First-principles data

As measured, Ga4PAs3 (alloy, F-43m) has a band gap of 1.72 eV (film, photoluminescence).
Task: estimate the HSE06 result for Ga4PAs3 in P-4m2, #115.
Answer: theoretical largest eigenvalue gap in the neighborhood of the Fermi level 1.614 eV and theoretical ε(lowest unoccupied) − ε(highest occupied) 1.614 eV